Calculated properties

| Compound | Symmetry | System | measured | Method | Atomic volume [Å³/atom] |
|---|---|---|---|---|---|
| Al$_{4}$PAsSb$_{2}$ | Cm | -1% biaxial strain in the (100) plane | - | DFT (PBEsol) | 25.0 |
| Hf2P2S | P-3m1 | - | - | PET-OMat-S+D3(BJ) (machine-learned potential) | 17.5 |
| BaPbHf$_{2}$O$_{6}$ | Pmm2 | - | - | SevenNet-0 (machine-learned potential) | 14.7 |
| CaCo$_{2}$CO | Fmmm | at 2 GPa | - | DFT (PBE) | 14.1 |
| Nb5Ge3 | I4/mcm | - | - | PET-OMAD-S (machine-learned potential) | 16.3 |
| CeZrNi$_{4}$ | F$\bar{4}$3m | +2% uniaxial strain along [111] | - | DFT (LDA) | 13.8 |
| zinc germanium nitride | P3m1 | +1.6% uniaxial strain along [11-20] | unstrained ZnGeN2 (Pna21): volume 11.40 Å³/atom (diffraction) | PET-OMAD-S (machine-learned potential) | 11.6 |
| PbGa | I-4m2 | - | - | DFT (PBE) | 26.4 |